Computed values

r2SCAN+D3(BJ) run on ordered MoSSe0.5Te0.5 (space group P3m1), (0001) biaxial strain, ε = -2% finished: lattice constant a = 3.223 Å, lattice parameter c = 12.98 Å, volumetric mass density = 6.576 g/cc, mean NN distance = 2.468 Å, shortest bond length from Te to its first coordination sphere = 2.695 Å, longest Te–neighbour distance in the first coordination sphere = 2.695 Å
r2SCAN+rVV10 run on V2MoSe6 (space group P-6m2), -1% uniaxial strain along [11-20] finished: lattice constant a = 3.325 Å, lattice parameter c = 20.00 Å, volumetric mass density = 5.862 g/cc, mean NN distance = 2.499 Å, shortest bond length from Se to its first coordination sphere = 2.485 Å, longest Se–neighbour distance in the first coordination sphere = 2.538 Å
PBEsol run on Fe3Cr5 (space group Cmmm) finished: lattice constant a = 5.651 Å, b lattice parameter = 7.926 Å, lattice parameter c = 3.902 Å
r2SCAN run on Co3W (space group R-3m) finished: lattice constant a = 5.052 Å, lattice parameter c = 18.50 Å, volumetric mass density = 13.18 g/cc, mean NN distance = 2.480 Å
r2SCAN run on Ga3In3PSb5 (space group Pmm2), (001) biaxial strain, ε = -2.4% finished: lattice constant a = 5.420 Å, b lattice parameter = 5.470 Å, lattice parameter c = 10.01 Å, volumetric mass density = 6.675 g/cc, mean NN distance = 2.780 Å, shortest bond length from Sb to its first coordination sphere = 2.613 Å
PBEsol run on ZnCu4Hf (space group F-43m) finished: lattice constant a = 6.819 Å, volumetric mass density = 10.44 g/cc, mean NN distance = 2.545 Å
PBEsol run on GaFe5Ge2 (space group I4/mmm) finished: lattice constant a = 5.634 Å, lattice parameter c = 5.654 Å, volumetric mass density = 9.146 g/cc, mean NN distance = 2.442 Å
HSE06 run on ordered Ba0.25Ca0.75S (space group Cmmm) finished: lattice constant a = 8.353 Å, b lattice parameter = 11.79 Å, lattice parameter c = 4.160 Å, volumetric mass density = 3.127 g/cc, mean NN distance = 2.895 Å
r2SCAN+rVV10 run on Ge3Bi2Te6 (space group R-3m) finished: lattice constant a = 4.283 Å, lattice parameter c = 62.77 Å, volumetric mass density = 7.001 g/cc, mean NN distance = 3.004 Å [measured: a = 4.278 Å (trigonal), density = 7.15 g/cm³ (hexagonal)]
r2SCAN run on PtMg2Sr (space group Cmcm) finished: lattice constant a = 4.340 Å, b lattice parameter = 11.27 Å, lattice parameter c = 8.146 Å, volumetric mass density = 5.524 g/cc, mean NN distance = 2.853 Å
r2SCAN run on PtTi3Si4 (space group Pm), under uniaxial strain of -1.5% in the [001] direction finished: lattice constant a = 4.944 Å, b lattice parameter = 3.732 Å, lattice parameter c = 6.363 Å, volumetric mass density = 6.383 g/cc, mean NN distance = 2.470 Å, shortest bond length from Si to its first coordination sphere = 2.424 Å
HSE06+D3 run on SnTiHfS6 (space group R-3) finished: lattice constant a = 6.175 Å, lattice parameter c = 36.17 Å, volumetric mass density = 4.483 g/cc, mean NN distance = 2.490 Å, shortest bond length from S to its first coordination sphere = 2.439 Å, longest S–neighbour distance in the first coordination sphere = 2.553 Å
r2SCAN run on ditantalum boride (space group I4/mcm), (001) biaxial strain, ε = +3% finished: lattice constant a = 5.964 Å, lattice parameter c = 4.780 Å, volumetric mass density = 14.56 g/cc, mean NN distance = 2.479 Å, shortest bond length from B to its first coordination sphere = 2.390 Å, longest B–neighbour distance in the first coordination sphere = 2.524 Å [measured: unstrained Ta2B (CuAl2 type, I4/mcm): a = 5.778, c = 4.864 Å (X-ray diffraction); unstrained Ta2B (tetragonal, I4/mcm): density = 15.2 g/cm³]
r2SCAN run on L12 Pd3Ti finished: lattice constant a = 3.893 Å, volumetric mass density = 10.33 g/cc, mean NN distance = 2.753 Å [measured: a = 3.82 Å (diffraction)]
r2SCAN+D3(BJ) run on PtZrSe3Te (space group Cm) finished: lattice constant a = 14.27 Å, b lattice parameter = 3.754 Å, lattice parameter c = 6.281 Å, volumetric mass density = 7.113 g/cc, mean NN distance = 2.582 Å, conventional unit-cell parameter β = 115.4 deg
PBEsol run on Cr3Sn2Se8 (space group C2/m) finished: lattice constant a = 13.49 Å, b lattice parameter = 7.409 Å, lattice parameter c = 6.262 Å, volumetric mass density = 5.742 g/cc, mean NN distance = 2.521 Å, conventional unit-cell parameter β = 108.6 deg
PBEsol run on CuNi2Se6 (space group C2/m), under uniaxial strain of -1% in the [010] direction finished: lattice constant a = 11.08 Å, b lattice parameter = 3.531 Å, lattice parameter c = 8.001 Å, volumetric mass density = 6.963 g/cc, mean NN distance = 2.380 Å, shortest bond length from Cu to its first coordination sphere = 2.435 Å
r2SCAN run on RuUB4 (space group Cmmm) finished: lattice constant a = 7.290 Å, b lattice parameter = 9.367 Å, lattice parameter c = 3.516 Å, volumetric mass density = 10.58 g/cc, mean NN distance = 1.972 Å, shortest bond length from U to its first coordination sphere = 2.618 Å
PBEsol run on Ni3PtCo4 (space group C2/m), (100) biaxial strain, ε = -0.75% finished: lattice constant a = 16.93 Å, b lattice parameter = 2.518 Å, lattice parameter c = 4.271 Å, volumetric mass density = 11.44 g/cc, mean NN distance = 2.450 Å, shortest bond length from Pt to its first coordination sphere = 2.479 Å
PBE run on Ni4HfP2 (space group P42/mnm) finished: lattice constant a = 6.911 Å, lattice parameter c = 3.561 Å
HSE06 run on copper aluminium ditelluride (space group I-42d), under uniaxial strain of -1.5% in the [001] direction finished: lattice constant a = 6.106 Å, lattice parameter c = 11.83 Å, volumetric mass density = 5.208 g/cc, mean NN distance = 2.610 Å, shortest bond length from Cu to its first coordination sphere = 2.604 Å, longest Cu–neighbour distance in the first coordination sphere = 2.604 Å [measured: unstrained CuAlTe2 (chalcopyrite, I-42d): a = 5.976, c = 11.8 Å (298 K), density = 5.5 g/cm³]
PBEsol run on AlGaInSb3 (space group P1), ordered P1 structure (remark: doubtful: the cells may differ in a second way, such as a distortion that only some of them made, so their differences needn't come from the stated change) finished: lattice constant a = 7.679 Å, b lattice parameter = 7.966 Å
r2SCAN run on Zr5N4 (space group R-3m), under 15 GPa pressure finished: lattice constant a = 3.176 Å, lattice parameter c = 39.09 Å, volumetric mass density = 7.474 g/cc, mean NN distance = 2.239 Å, shortest bond length from N to its first coordination sphere = 2.215 Å, longest N–neighbour distance in the first coordination sphere = 2.270 Å
PBEsol run on NiFe3 (space group P2/m), under uniaxial strain of +1% in the [100] direction finished: lattice constant a = 2.447 Å, b lattice parameter = 3.964 Å, lattice parameter c = 4.638 Å, volumetric mass density = 8.479 g/cc, mean NN distance = 2.416 Å, shortest bond length from Ni to its first coordination sphere = 2.426 Å